Computed values

| crystal | space group | system | method | remark | result | experiment |
|---|---|---|---|---|---|---|
| tetragonal lead titanate | - | - | PBEsol | - | volume 13 Å³ per atom | volume = 12.62 Å³/atom (298 K, diffraction) |
| Bi₂TiAlO₆ | #225 | under 9 GPa pressure | r2SCAN | - | lattice constant a 7.605 Å; density 8.890 g/cm³; mean distance to the nearest neighbour 2.036 Å; shortest distance from O to its first shell of neighbours 1.864 Å; longest distance from O to its first shell of neighbours 1.939 Å; change in volume -4.034 % | - |
| In₃GaPSb₃ | #25 | +2.25% (001) biaxial strain, out-of-plane dimension fixed | PBEsol | - | mean distance to the nearest neighbour 2.714 Å; shortest distance from P to its first shell of neighbours 2.648 Å; longest distance from P to its first shell of neighbours 2.648 Å | - |
| PbSi₂Ge₃ | #22 | - | PBE | - | density of states within about 0.4 eV of the Fermi level 0.130 states/eV per atom; energy relative to the C222 order 0.250 meV/atom | - |
| TiSiC₂ | #156 | ordering with P3m1 symmetry, 38% of pairs unlike | PBEsol | - | density 3.585 g/cm³; mean distance to the nearest neighbour 1.925 Å; lattice constant a 3.197 Å; lattice constant c 20.93 Å | - |
| Cd₃Tl | #166 | - | PBE | - | lowest optical phonon at the zone centre (negative if imaginary) 18.77 cm⁻¹ | - |
| SrCaTa2O6 | Imm2 | -3.6% biaxial strain in the (001) plane | r2SCAN | - | lattice constant a 5.451 Å; lattice constant b 7.663 Å; lattice constant c 5.860 Å; density 7.947 g/cm³; mean distance to the nearest neighbour 2.095 Å; shortest distance from Sr to its first shell of neighbours 2.498 Å | - |
| CuNb | Pm-3m | - | PBEsol | doubtful | density of states within about 0.2 eV of the Fermi level 0.646 states/eV per atom | - |
| hexagonal cesium magnesium chloride | - | -4.5% (0001) biaxial strain, out-of-plane dimension fixed | PBE | - | mean distance to the nearest neighbour 2.715 Å; shortest distance from Cl to its first shell of neighbours 2.505 Å; longest distance from Cl to its first shell of neighbours 2.505 Å | - |
| TaW4C5 | P-6m2 | +3% biaxial strain in the (0001) plane | PBEsol | - | lattice constant a 3.009 Å; lattice constant c 14.05 Å; density 14.71 g/cm³; mean distance to the nearest neighbour 2.221 Å; shortest distance from W to its first shell of neighbours 2.201 Å; longest distance from W to its first shell of neighbours 2.238 Å | - |
| cubic perovskite potassium tin iodide | - | under 2 GPa pressure | r2SCAN | doubtful: the k-mesh, or the interpolation on it, may be too coarse | lowest optical phonon at the zone centre (negative if imaginary) -39.09 cm⁻¹ | - |
| Sc2InN3 | Immm | +4.5% shear strain between [100] and [010] | PET-OMAD-S (machine-learned potential) | - | lowest optical phonon at the zone centre (negative if imaginary) 144.3 cm⁻¹ | - |
| ordered Sn₀.₂Ge₀.₈Te | #8 | -1.2% uniaxial strain parallel to [100] | PET-OMAD-S (machine-learned potential) | - | volume 27 Å³ per atom | - |
| C14 Laves phase TiFe₂ | - | +1% uniaxial strain parallel to [112̄0] | PBEsol | - | mean transverse strain -0.321 % | - |
| InAlSe3 | R-3 | - | HSE06@PBE | - | calculated smallest direct gap 1.081 eV | - |
| ZrScInC | #187 | (101̄0) biaxial strain, ε = -3% | PBEsol | - | volume 17 Å³ per atom | - |
| TaSi₃C₂Ge₂ | #156 | under 4 GPa pressure | PBE | - | volume 14 Å³ per atom | - |
| hcp molybdenum | - | - | PBE | - | volume 16 Å³ per atom | Mo (Im-3m): volume = 15.58 Å³/atom (diffraction) |
| ordered WGe₀.₅Si₁.₅ | #12 | +0.5% uniaxial strain parallel to [100] | RPBE | - | density of states within about 0.4 eV of the Fermi level 0.162 states/eV per atom | - |
| ordered Mg₀.₅Cd₀.₅S | #156 | - | PET-OMat-S (machine-learned potential) | without LO-TO splitting | highest zone-center phonon 316 cm⁻¹ | - |
| HfZr₂TiN₄ | #25 | +1.5% uniaxial strain parallel to [100] | PBE | - | lattice constant a 3.234 Å; lattice constant b 4.504 Å; lattice constant c 6.338 Å; density 8.361 g/cm³; mean distance to the nearest neighbour 2.229 Å; shortest distance from Ti to its first shell of neighbours 2.200 Å | - |
| Ge₂Sb₂Se₂Te₃ | #8 | (001) biaxial strain, ε = -1.2% | MACE-MPA-0 (machine-learned potential) | - | energy relative to the unstrained cell 1.711 meV/atom; mean in-plane stress, positive in tension -0.782 GPa | - |
| orthorhombic magnesium germanium nitride | #33 | (001) biaxial strain, ε = -1.5% | PBE | - | volume 12 Å³ per atom | - |
| NiZnGa₂ | #164 | under 2 GPa pressure | PBEsol | - | lattice constant a 3.815 Å; lattice constant c 4.803 Å; density 7.228 g/cm³; mean distance to the nearest neighbour 2.400 Å; shortest distance from Ga to its first shell of neighbours 2.400 Å; longest distance from Ga to its first shell of neighbours 2.912 Å | - |